A Se atom occupying an O lattice site (site 3 of 4) in hexagonal YGaO₃ (P6₃cm) (1 out of 18) was studied in evGW0@r2SCAN, where its theoretical maximum gap around the Fermi energy equals 4.366 eV and its theoretical energy gap between occupied and unoccupied states equals 4.366 eV.
A Ca atom occupying a Hf lattice site in orthorhombic strontium hafnium oxide (SrHfO₃) (Pnma) (1 out of 8) was studied in HSE06, where its theoretical maximum gap around the Fermi energy equals 3.899 eV, its net magnetic moment of the simulation cell (spin only) equals 2 Bohr magnetons and its highest spin moment of any atom equals 0.575 Bohr magnetons. Measurements on SrHfO3 (Pnma) find a band gap of 6.1 eV (film, spectroscopic ellipsometry).
Within HSE06, a H atom occupying an O lattice site (4-fold site) in fergusonite yttrium orthoniobate (C2/c) (1 out of 16) is found to have a theoretical maximum gap around the Fermi energy of 3.248 eV, a theoretical energy gap between occupied and unoccupied states of 1.695 eV, a net magnetic moment of the simulation cell (spin only) of 1 Bohr magnetons and a highest spin moment of any atom of 0.680 Bohr magnetons. In experiments on undoped YNbO4 (C2/c), the optical gap is 4.3 eV (luminescence excitation spectrum).
tetragonal LiYB₄H₁₆ (P4̄2m) was studied in RS-DDH, where its theoretical maximum gap around the Fermi energy equals 8.584 eV and its theoretical energy gap between occupied and unoccupied states equals 8.584 eV.
A neutral O vacancy defect (1-fold site) in tetragonal Na₂TiGeO₅ (P4/nmm) (36-atom supercell) was studied in B1WC, where its theoretical maximum gap around the Fermi energy equals 2.908 eV and its theoretical energy gap between occupied and unoccupied states equals 2.025 eV.
Cu2O (Pn-3m) was studied in PBEsol, where its theoretical maximum gap around the Fermi energy equals 0.595 eV and its theoretical energy gap between occupied and unoccupied states equals 0.595 eV. In the lab, Cu2O (Pn-3m) shows a band gap of 2.17 eV (300 K, direct).
A Ge atom occupying a Ga lattice site in chalcopyrite copper gallium ditelluride (Ge doping level: 10%) was studied in LDA, where its theoretical maximum gap around the Fermi energy equals 0.211 eV and its theoretical energy gap between occupied and unoccupied states equals 0.000 eV. In the lab, undoped CuGaTe2 (chalcopyrite, I-42d) shows a band gap of 1.2 eV (300 K).
Within r2SCAN+rVV10, a Ga atom occupying a Ge lattice site in tetragonal K₂CdGeO₄ (I4̄) (1 out of 4) is found to have a theoretical maximum gap around the Fermi energy of 2.677 eV and a theoretical energy gap between occupied and unoccupied states of 0.000 eV.
orthorhombic TiGeO₄ (Pmmm) was studied in LDA, where its theoretical maximum gap around the Fermi energy equals 1.283 eV and its theoretical energy gap between occupied and unoccupied states equals 1.283 eV.
Within HSE06, monoclinic Lu₂TaNbO₈ (P2) is found to have a theoretical maximum gap around the Fermi energy of 5.313 eV and a theoretical energy gap between occupied and unoccupied states of 5.313 eV.
Within HSEsol, a S atom occupying a Cl lattice site in a sheet of thallium(III) oxychloride (TlOCl) (1 out of 8) is found to have a theoretical maximum gap around the Fermi energy of 1.698 eV, a theoretical energy gap between occupied and unoccupied states of 1.698 eV, a net magnetic moment of the simulation cell (spin only) of 1 Bohr magnetons and a highest spin moment of any atom of 0.785 Bohr magnetons.
Ag2In2S3Te (C2) was studied in r2SCAN, where its theoretical maximum gap around the Fermi energy equals 0.742 eV and its theoretical energy gap between occupied and unoccupied states equals 0.742 eV.
Within HISS, Si substituting for Ge in Ti2PtNiGe2 (P-4m2) (1 in 8) is found to have a theoretical maximum gap around the Fermi energy of 0.610 eV and a theoretical energy gap between occupied and unoccupied states of 0.610 eV.
Within SCAN, monoclinic K₂Li₃I₅ (C2/m) is found to have a theoretical maximum gap around the Fermi energy of 4.595 eV and a theoretical energy gap between occupied and unoccupied states of 4.595 eV.
Within CAM-B3LYP, Ga2Al3PAs4 (R3m) is found to have a theoretical maximum gap around the Fermi energy of 4.657 eV and a theoretical energy gap between occupied and unoccupied states of 4.657 eV.
Within r2SCAN+D3(BJ)-ATM, a Sb atom occupying a Si lattice site in cubic indium pyrosilicate (In₂Si₂O₇) (Fd3̄m) (1 out of 8) is found to have a theoretical maximum gap around the Fermi energy of 2.301 eV and a theoretical energy gap between occupied and unoccupied states of 0.000 eV.
Within r2SCAN+rVV10, a neutral Cs vacancy defect in orthorhombic Cs₂Mn₃Te₄ (Ibam) (36-atom supercell) (remark: not the ground state) is found to have a theoretical maximum gap around the Fermi energy of 1.075 eV and a theoretical energy gap between occupied and unoccupied states of 0.000 eV.
Within LDA, a neutral O vacancy defect (2-fold site) in orthorhombic MgSn₂O₃ (Pmmn) (24-atom supercell) is found to have a theoretical maximum gap around the Fermi energy of 0.412 eV and a theoretical energy gap between occupied and unoccupied states of 0.000 eV.
Within HSE06, Al6AsSb5 (Pmm2) is found to have a theoretical maximum gap around the Fermi energy of 1.471 eV and a theoretical energy gap between occupied and unoccupied states of 1.471 eV.
Within DD-RSH-CAM+SOC, monoclinic Ga₃Al₃P₅As (P2) is found to have a theoretical maximum gap around the Fermi energy of 2.177 eV and a theoretical energy gap between occupied and unoccupied states of 2.177 eV.
Si substituting for Ni in Ni2GeO4 (Fd-3m) (1 in 8) was studied in GW (G0W0@HSE06), where its theoretical maximum gap around the Fermi energy equals 2.469 eV and its theoretical energy gap between occupied and unoccupied states equals 2.469 eV.
trigonal LaYCN₂O₂ (P3m1) was studied in revM06, where its theoretical maximum gap around the Fermi energy equals 6.341 eV and its theoretical energy gap between occupied and unoccupied states equals 6.341 eV.
Within B3LYP, an I atom occupying a Se lattice site (site 1 of 5) in triclinic Hf₃ZrS₃Se₅ (P1) (1 out of 10) is found to have a theoretical maximum gap around the Fermi energy of 0.915 eV and a theoretical energy gap between occupied and unoccupied states of 0.000 eV.
Within HSE06, a Br atom occupying a Se lattice site in monoclinic Hg₂Zn₂S₃Se (Cm) (1 out of 4) is found to have a theoretical maximum gap around the Fermi energy of 1.168 eV and a theoretical energy gap between occupied and unoccupied states of 0.000 eV.